Calculations on monoclinic CsTaP₂O₈ (space group C2/m) with r²SCAN yield a mean atomic volume of 16.9 A^3/atom. Calculations on rhombohedral RbPCl₆ (space group R3̄m) with r2SCAN+rVV10 yield a mean atomic volume of 25.4 A^3/atom. Calculations on trigonal SnInSbO₆ (space group P312) with HSE06 yield a mean atomic volume of 12.2 A^3/atom. With PBE, we obtain for hexagonal Pd₃Rh₃AsTe₂ (space group P6̄2m) a mean atomic volume of 16.9 A^3/atom. With PBE, we obtain for tetragonal TcSc₂H₂ (space group I4/mmm) a mean atomic volume of 12.4 A^3/atom. Calculations on MgBeSe2 (space group I-42d) with r²SCAN yield a mean atomic volume of 21.3 A^3/atom. Calculations on trigonal LiSbPoO₆ (space group P312) with vdW-DF-cx yield a mean atomic volume of 13.1 A^3/atom. With r²SCAN, we obtain for tetragonal BiHf₃ (space group I4/mmm) a mean atomic volume of 22.6 A^3/atom. Calculations on hexagonal Ga₃NiY₃Si₂ (space group P6̄2m) with r²SCAN yield a mean atomic volume of 18.7 A^3/atom. With r²SCAN, we obtain for rhombohedral TcMo₂C (space group R3̄m) a mean atomic volume of 13.0 A^3/atom. Calculations on rhombohedral GaMg₂SbO₆ (space group R3) with r²SCAN yield a mean atomic volume of 10.4 A^3/atom. Calculations on tetragonal InMg₃Ba (space group I4mm) with r²SCAN yield a mean atomic volume of 31.0 A^3/atom. With r²SCAN, we obtain for ZnNi(CN)4 (space group P42/mcm) a mean atomic volume of 17.8 A^3/atom. With r2SCAN+U, we obtain for orthorhombic cobalt oxyhydroxide (space group Pnnm) (NSP calculation) a mean atomic volume of 6.8 A^3/atom. Experiment gives CoO2H (P63/mmc) a volume of 7.77 Å³/atom (diffraction). Calculations on grumiplucite (HgBi₂S₄) with r2SCAN+rVV10 yield a mean atomic volume of 25.4 A^3/atom. When it is measured, the volume is 25.32 Å³/atom (diffraction). With r²SCAN, we obtain for tetragonal Cu₂Mg₅Ge (space group I4/mcm) a mean atomic volume of 18.4 A^3/atom.